Benchmark for Cu4O(AsO4)2 (P-1)

Volume
- expt.: 12.00 Å³/atom (diffraction)
- calculated, r2SCAN: 12.1 Å³/atom
- calculated, r2SCAN+U: 12.08 Å³/atom